DFT results

At the r2SCAN level, MgTe (magnesium telluride) (I4/m) shows a volume of 31.5 Å³/atom. When MgTe (P63mc) is measured, the volume is 33.00 Å³/atom (diffraction).
According to PBEsol, TaRu6Al5 intermetallic (Cmmm) has a formation energy of -0.67 eV/atom.
At the PET-OMAD-S (machine-learned potential) level, Al3N2As (I-4m2) ((001)-plane biaxial strain: +0.75%) shows a volume of 13.8 Å³/atom.
At the r2SCAN level, Zn3CdHgSeTe4 (Pm) ([010] axis strained uniaxially by -1.5%) shows a lattice constant a of 7.654 Å, a lattice constant b of 4.325 Å, a lattice constant c of 18.21 Å, a density of 6.121 g/cm³, a mean distance to the nearest neighbour of 2.637 Å and a shortest distance from Hg to its first shell of neighbours of 2.773 Å.
According to r2SCAN, Na5HF4 (C2/m) (+1% biaxial strain in the (010) plane) has a volume of 12.4 Å³/atom.
According to r²SCAN-L, Ag3Sn intermetallic (Imm2) has a formation energy of 0.06 eV/atom. Measurements on Ag3Sn (ε, Pmmn) find a formation enthalpy of -16.7 kJ/mol (298 K, nominal composition Ag0.744Sn0.256, tin solution calorimetry).
According to rVV10, Pt2ZnGe2 (P-3m1) (at 8 GPa) has a density of states within about 0.2 eV of the Fermi level of 0.459 states/eV per atom.
According to GFN1-xTB (tight binding), W3Se3S2Te (Cm) (sheared by +2.25% between the [100] and [010] axes) (remark: doubtful: it relaxed to a cell whose proportions differ from the given one's by over 8%) has a hole mass (harmonic mean over directions) of 0.541 m_e, an energy relative to the unstrained cell of 2.425 meV/atom and a shear stress of 1.916 GPa.
According to LDA, Pt5AuP (P4/mmm) has a volume of 15.1 Å³/atom.
At the r2SCAN level, Al3B2Sb5 (I-4m2) (under biaxial strain of -4.5% in the (001) plane, other dimensions fixed) shows a theoretical smallest direct gap of 0.375 eV.
At the WC level, CrPtPdNi intermetallic (P2/m) (remark: not the ground state) shows a magnetic moment of 0.84 μB/atom.
At the PBEsol level, Ba2ZnMoO6 (barium zinc molybdenum oxide) (Fm-3m) shows a formation energy of -2.41 eV/atom.
According to rev-vdW-DF2, a 2D sheet of AlSe (aluminum selenide) (in-plane strain: +1%, biaxial) has a lowest optical phonon at the zone centre (negative if imaginary) of 60.07 cm⁻¹.
At the PET-MAD-S 1.6+D3(BJ) (machine-learned potential) level, SrPbF6 (strontium lead fluoride) (R-3) shows a bulk modulus of 51 GPa.
At the r2SCAN level, CaFe2BiO6 (R3) (spins alternating (0001) planes) shows a magnetic moment of 0.10 μB/atom.
At the PBEsol level, Ti2WMoCo8 intermetallic (P3m1) shows a theoretical band gap of 0.00 eV.